| Compound | Symmetry | System | Functional | Remark | Calculated direct band gap [eV] | measured |
|---|---|---|---|---|---|---|
| cubic ordered AlSb0.25P0.75 | P-43m | - | DFT-r2SCAN | - | 0.930 | - |
| cubic ordered Si0.125Ge0.875 | P-43m | - | DFT-PBE | - | 0.315 | - |
| monoclinic TiSi2O6 | C2 | - | HSEsol | - | 5.967 | - |
| hexagonal ScB5N6 | P-62m | - | vdW-DF-C09 | - | 2.492 | - |
| orthorhombic Pb2ZrSnO6 | Pmm2 | - | DFT-r2SCAN | - | 3.018 | - |
| K2TaNbO6 | Amm2 | -1.5% biaxial strain in the (001) plane | DFT-HSE06 | - | 3.422 | - |
| BaSrTi2O6 | Cm | -0.5% uniaxial strain along [010] | rVV10 | - | 2.118 | BaSrTi2O6 (alloy, Pm-3m): smallest direct gap = 3.96 eV (film, optical transmittance) |
| LiMgF3 | Pm-3m | - | DFT-PBE | - | 3.844 | - |
| InAl3P2As2 | Pmm2 | -1.5% biaxial strain in the (010) plane | PBE0@PBE | - | 2.460 | - |
| tetragonal ordered Cd0.5Zn0.5Te | P-4m2 | constrained to the HgZnTe2 lattice | PBE0 | - | 2.426 | - |
| monoclinic Sc3AlO6 | Cm | under uniaxial strain of +1.6% in the [010] direction | DFT-PBE | - | 3.761 | - |
| θ-Al2O3 | C2/m | - | HSE06@PBE | - | 6.973 | Al2O3 (R-3c): band gap = 8.8 eV |
| trigonal HfSSe | P3m1 | - | HSEsol | - | 2.362 | - |
| tetragonal ordered Cd0.5Zn0.5Se | I-42d | - | HSE06@PBE | - | 1.597 | Cd0.5Zn0.5Se (alloy, F-43m): band gap = 2.1 eV (experimental value quoted from Adachi's 2009 compilation) |
| KMgP | P4/nmm | - | RPBE | - | 1.670 | - |
| ZrSnS4 | - | two-dimensional (2D) nanosheet, in-plane uniaxial ε = +1.5%, ⊥ shortest lattice translation | HSE06@PBE | - | 1.846 | - |
| tetragonal KBiTi2O6 | P4/mmm | - | DFT-PBE | - | 2.162 | K0.5Bi0.5TiO3 (alloy, P4mm): optical gap = 3.01 eV (ceramic, direct, UV-visible) |
| ZnWO4 | - | two-dimensional (2D) nanosheet | DFT (LDA) | - | 3.628 | - |
| monoclinic OsRu3P8 | C2/m | - | DFT-PBEsol | - | 1.030 | - |
| cubic Sr2ZrTiO6 | Fm-3m | - | DFT-r2SCAN | - | 2.913 | - |
| orthorhombic Ag3CuS2 | Ibam | - | WC | - | 1.310 | Ag3CuS2 (tetragonal, I41/amd): band gap = 1.05 eV (298 K, direct, approximate value) |
| Ga2Al3BN6 | P3m1 | on the lattice of In2Al3BN6 | optB88-vdW | - | 1.917 | - |
| monoclinic HfSnS2Se2 | Cm | (001) plane strained biaxially by +2.4% | DFT-r2SCAN | doubtful: the gap is so narrow that the bands may be crossed or inverted | 0.064 | - |
| Ca2F3Cl | R3m | - | HSE06@PBE | - | 7.295 | - |